Crystal & Space group & lab value & Theory & Isotropic Poisson ratio (VRH) & Polycrystalline longitudinal sound velocity [km s⁻¹] & Aggregate shear-wave velocity V$_S$ [km s⁻¹] & Θ$_D$ (elastic) [K] \\
\hline
FeCo2O4 & Fd-3m & - & PET-OMat-S (machine-learned potential) & 0.340 & 7.261 & 3.571 & 555.0 \\
fcc Sc & - & Sc (P63/mmc): longitudinal speed of sound = 5.57 km/s (polycrystal, transducer transit time), transverse speed of sound = 3.07 km/s (polycrystal, transducer transit time), Debye temperature = 346.1 K (calorimetric, low-temperature heat capacity); Sc (α, P63/mmc): Poisson's ratio = 0.28 & r²SCAN & 0.347 & 5.030 & 2.436 & 278.4 \\